YbMg2Bi2 (P-3m1): theory against experiment

Band gap: experiment: 0.3 eV (powder, thermal gap from Arrhenius fit of intrinsic resistivity); 0.2 eV (powder, thermal gap from Arrhenius fit of intrinsic resistivity) | calculated: HSE06 0.81 eV; r2SCAN+rVV10 0.00 eV; r²SCAN 0.06 eV; PW91 0.00 eV; GGA-PBEsol 0.00 eV
Bulk modulus: experiment: 38 GPa (resonant ultrasound spectroscopy) | calculated: r2SCAN+rVV10 42 GPa; r²SCAN 40 GPa
Lattice constant c: experiment: 7.645 Å (trigonal CaAl2Si2-type, 300 K, powder XRD); 7.665 Å (CaAl2Si2 type, trigonal, 300 K, neutron powder diffraction); 7.652 Å (single crystal, single-crystal X-ray diffraction at 200 K) | calculated: GGA-PBE 7.652 Å